Calculated properties

formula & symmetry & system & method & remark & result & experimental value \\
\hline
B$_{8}$P$_{6}$SbAs & Amm2, orthorhombic & uniaxially strained by -3.6% along [001] & PBEsol & - & theoretical minimum direct energy gap 0.687 eV & - \\
zinc(II) oxide (ZnO) & P3m1, trigonal & biaxial ε$_{∥}$ = +2.4%, (0001) plane & r2SCAN+D3(BJ) & - & theoretical minimum direct energy gap 1.175 eV & unstrained ZnO (wurtzite, P63mc): band gap = 3.2 eV \\
CsInHgSe$_{2}$ & Cmme, orthorhombic & - & HSEsol+SOC & doubtful: the gap is so narrow that the bands may be crossed or inverted & theoretical minimum direct energy gap 0.136 eV & - \\
CuGaSnSe$_{4}$ & I-4, tetragonal & - & PBEsol & - & theoretical minimum direct energy gap 0.322 eV & - \\
Sn$_{2}$Ge$_{3}$Se$_{2}$Te$_{3}$ & Imm2, orthorhombic & uniaxially strained by +3% along [001] & HSE06 & - & theoretical minimum direct energy gap 0.281 eV; strain energy per atom 1.969 meV per atom; stress along the uniaxial loading direction (positive for tension) 0.717 GPa & - \\
B$_{6}$NP$_{5}$ & Pmm2, orthorhombic & (001) plane strained biaxially by +3%, remaining dimensions unchanged & r2SCAN+D4 & - & theoretical minimum direct energy gap 1.099 eV & - \\
Mg$_{2}$LaZnP$_{3}$ & P6$_{3}$/mmc, hexagonal & - & r2SCAN & - & theoretical minimum direct energy gap 1.721 eV & - \\
cadmium telluride (CdTe) & P4$_{2}$/mnm, tetragonal & - & rev-vdW-DF2 & - & theoretical minimum direct energy gap 0.632 eV & CdTe (zincblende, F-43m): band gap = 1.4 eV \\
CaMg$_{5}$Se$_{6}$ & C2/m, monoclinic & - & HSEsol & - & theoretical minimum direct energy gap 3.314 eV; harmonic average of the effective mass of holes over crystal directions 0.372 m_0 & - \\
GaBN$_{2}$ & P3m1, trigonal & biaxial ε$_{∥}$ = -2%, (0001) plane & QSGW & - & theoretical minimum direct energy gap 5.381 eV & - \\
Pt$_{3}$SSe$_{5}$ & P31m, trigonal & - & HSE06+D3(BJ) & - & theoretical minimum direct energy gap 0.170 eV & - \\
Mg$_{2}$Zn$_{2}$SiGeO$_{8}$ & Cm, monoclinic & external pressure of 12 GPa & HSE06@PBE & - & theoretical minimum direct energy gap 4.134 eV & - \\
bismuth sulfide bromide (BiSBr) & P3m1, trigonal & - & HSE06+D3(BJ) & - & theoretical minimum direct energy gap 2.388 eV & BiSBr (Pnma): smallest direct gap = 2.03 eV (film, photothermal deflection spectroscopy) \\
C5N4 & R3c & +2.25% shear strain between [1-100] and [11-20] & HSE06+D3 & - & theoretical minimum direct energy gap 7.643 eV; strain energy per atom 0.223 meV per atom; shearing stress 0.166 GPa & - \\
BaTiSe3 & P3m1 & +3% shear strain between [0001] and [11-20] & PBE0 & - & theoretical minimum direct energy gap 1.971 eV & unstrained BaTiSe3 (P31c): band gap = 0.2 eV (lowest absorption edge in polarised infrared transmission) \\
GaAl2P2As & P3m1 & - & HSE06 & - & theoretical minimum direct energy gap 2.224 eV; harmonic average of the effective mass of holes over crystal directions 0.281 m_0 & - \\
Cs$_{5}$AuO$_{2}$Se & P4/mmm, tetragonal & - & HSE06 & - & theoretical minimum direct energy gap 2.356 eV & - \\
CsUO3Br & P21/m & +3% uniaxial strain along [010], other dimensions held & HSE06 & - & theoretical minimum direct energy gap 3.517 eV & - \\
ordered Si$_{0.2}$Ge$_{0.8}$ & R-3m, rhombohedral & (11-20) plane strained biaxially by +2%, remaining dimensions unchanged & HSE06 & - & theoretical minimum direct energy gap 0.738 eV & Si0.2Ge0.8 (hexagonal (lonsdaleite, 2H) random alloy, P63/mmc): band gap = 0.57 eV (nanostructure, 4 K, photoluminescence) \\
4H-germanium carbide & - & uniaxially strained by -1.5% along [0001] & evGW@r2SCAN & - & theoretical minimum direct energy gap 4.355 eV & - \\
Ga$_{3}$Al$_{4}$As$_{4}$Sb$_{3}$ & R3m, rhombohedral & - & SG4 & - & theoretical minimum direct energy gap 0.388 eV & - \\
C$_{6}$H$_{8}$Br$_{4}$Hg$_{2}$N$_{2}$ & P-1, triclinic & - & DD-RSH-CAM & - & theoretical minimum direct energy gap 5.529 eV & - \\
ScTaS4 & P2/m & +2.4% biaxial strain in the (100) plane & HISS+SOC & - & theoretical minimum direct energy gap 1.346 eV & - \\
C$_{7}$H$_{6}$N$_{4}$Se & P-1, triclinic & - & r2SCAN+D3(BJ) & - & theoretical minimum direct energy gap 1.943 eV & - \\
ordered Hg$_{0.75}$Mg$_{0.25}$S & Amm2, orthorhombic & - & B1WC & - & theoretical minimum direct energy gap 1.097 eV & - \\
Sc$_{3}$Ga$_{3}$WO$_{12}$ & R3, rhombohedral & in the Sc$_{3}$In$_{3}$WO$_{12}$ lattice & MN12-SX & - & theoretical minimum direct energy gap 5.017 eV & - \\
GaAl5As6 & Pmm2 & -1.2% biaxial strain in the (001) plane & HSE06@PBE & - & theoretical minimum direct energy gap 2.130 eV & - \\
Cs$_{2}$KRhCl$_{6}$ & Fm-3m, cubic & in the Cs$_{2}$AgRhCl$_{6}$ lattice & AM05 & - & theoretical minimum direct energy gap 1.690 eV & - \\
CdZnSi2O6 & P3m1 & - & LDA & - & theoretical minimum direct energy gap 0.334 eV & - \\
C10H14O4Pt & P-1 & -1.6% biaxial strain in the (001) plane & DD-RSH-CAM & - & theoretical minimum direct energy gap 5.569 eV & - \\
Au$_{2}$HgSiS$_{3}$Se & Cm, monoclinic & in the Ag$_{2}$HgSiS$_{3}$Se lattice & evGW0@r2SCAN & - & theoretical minimum direct energy gap 1.195 eV & - \\
Ag3TlGa2S6 & I-4 & - & HSE06 & - & theoretical minimum direct energy gap 1.436 eV & - \\